First-principles data

1. double perovskite Sr2ZnMoO6 (I4/m): DFT (PBEsol) mass density 5.835 g/cm^3, mean distance to the closest neighbouring atom 2.061 Å, a-axis lattice constant 5.543 Å, unit-cell edge length c 8.012 Å, average Zn-site bond length (6 nearest neighbors) 2.077 Å; vs experiment: a = 5.587, c = 7.986 Å (diffraction)
2. B2NP (P3m1), ε_biax = +1% in the (11-20) plane: DFT-LDA minimum optical phonon frequency ω_min at the Γ point (imaginary modes negative) 282.1 cm^-1
3. PbSnO2 (R3m), (0001) biaxial strain, ε_∥ = +3%, ε_⊥ = 0: DFT (PBE) theoretical bandgap 0.9 eV
4. K9Fe2Sn2 (Cmcm): DFT (PBE) total magnetic moment per atom 0.4 Bohr magnetons per atom
5. SnGeSe2, free-standing 2D crystal, +0.8% in-plane uniaxial strain perpendicular to the shortest lattice vector: CHGNet 0.3.0 (machine-learned potential) strain energy per atom 0.078 meV per atom, in-plane uniaxial stress (+ tensile, − compressive) 0.072 N/m
6. Co2AgPd (P2/m): EAM (force field) (remark: without LO-TO splitting) highest optical phonon frequency at Γ 258 cm^-1
7. GeSi5N8 (R-3m), pressurized to 3 GPa: DFT (PBEsol) electron effective mass m* 0.33 mₑ
8. TiTaNbN3 (C2): DFT (PBE) electronic density of states near the Fermi level (within about 0.4 eV) 0.416 states/eV per atom
9. Co4ZnGe3 (R3): r2SCAN meta-GGA (remark: doubtful: it includes the strain energy of another functional's geometry) enthalpy of formation -0.1 eV per atom
10. ScGa2AlO6 (R3), +1.2% uniaxial strain along [0001]: DFT (PBEsol) electron effective mass m* 0.37 mₑ
11. spinel Lu2CdSe4, (110) biaxial strain, ε_∥ = +1.5%, ε_⊥ = 0: DFT (PBEsol) electron effective mass m* 0.13 mₑ
12. InGa2AlP4 (Pm): GFN1-xTB (tight binding) mean atomic volume 23 Å3/atom
13. MgBe2N2 (P-3m1): DFT-LDA static k value 11
14. Sn3Pb3Si2 (P3m1): SevenNet-l3i5 (machine-learned potential) minimum optical phonon frequency ω_min at the Γ point (imaginary modes negative) 17.91 cm^-1
15. K3TaNb2O9 (Amm2), +4.5% biaxial strain in the (100) plane: PBE0@PBE theoretical bandgap 5.2 eV
16. K2CdSiSe4 (I-4), under uniaxial strain of +1.5% in the [110] direction: PET-OMAD-S (machine-learned potential) minimum optical phonon frequency ω_min at the Γ point (imaginary modes negative) 23.63 cm^-1
17. Al6PAs5 (Cm): HSE06 hybrid DFT theoretical lowest direct bandgap 2.515 eV
18. β-gallia: PBE0@PBE theoretical bandgap 4.8 eV; vs experiment: band gap = 4.8 eV (β, 298 K)
19. Ni3CoB4 (Pm): PET-OMat-S (machine-learned potential) mean atomic volume 8 Å3/atom
20. Y3TaO7 (Cmcm): DFT (PBEsol) mean atomic volume 13 Å3/atom; vs experiment: Y3TaO7 (C2221): volume = 13.17 Å³/atom (diffraction)
21. Ce3SnO8 (P4/mmm): DFT (PBE) enthalpy of formation -2.9 eV per atom
22. anatase hafnium dioxide, ε_biax = -1% in the (001) plane: GW (G0W0 from PBE) theoretical bandgap 6.4 eV; vs experiment: unstrained HfO2 (monoclinic, P21/c): band gap = 5.7 eV
23. VPt2Se4Te2 (P-3m1), ε_biax = +2% in the (0001) plane: PBE+D3(BJ) electronic density of states near the Fermi level (within about 0.2 eV) 0.534 states/eV per atom, spin polarization ratio near the Fermi energy 68.55 %, maximum spin magnetic moment on a single atom 1.714 Bohr magnetons, strain energy per atom 7.306 meV per atom, average in-plane stress (σ_xx + σ_yy)/2 (tensile > 0) 2.680 GPa
24. MgCoCrO4 (Pnma): PBE+U total magnetic moment per atom 0.4 Bohr magnetons per atom
25. CdSiS3, free-standing 2D crystal: DFT-LDA enthalpy of formation -0.4 eV per atom
26. Cu4GaVO8 (I-4m2): DFT (PBEsol) theoretical bandgap 0.0 eV
27. CaMoO3 (Pm-3m), pressurized to 20 GPa: PBE+SOC mean atomic volume 11 Å3/atom; vs experiment: CaMoO3 (Pnma) at ambient pressure: volume = 11.84 Å³/atom (diffraction)
28. HgCd3S2Se2 (P3m1): r2SCAN meta-GGA mean atomic volume 27 Å3/atom
29. WMo3S8 (Imm2), (010) biaxial strain, ε_∥ = +2.4%, ε_⊥ = 0: PBE+D3(BJ) hole effective mass (harmonic mean over directions) 0.635 mₑ, strain energy per atom 17.00 meV per atom, average in-plane stress (σ_xx + σ_yy)/2 (tensile > 0) 6.424 GPa
30. NaO3Cl (P21/m): PBEsol+D3 enthalpy of formation -0.9 eV per atom; vs experiment: NaO3Cl (P213): formation enthalpy = -365.77 kJ/mol (298 K)
31. NbPI (P-6m2): MACE-MPA-0 (machine-learned potential) (remark: doubtful: it includes the strain energy of another functional's geometry) enthalpy of formation -0.3 eV per atom
32. zirconium(IV) selenide (P-3m1), under uniaxial strain of +1% in the [1-100] direction: MACE-MPA-0+D3(BJ) (machine-learned potential) mean atomic volume 25 Å3/atom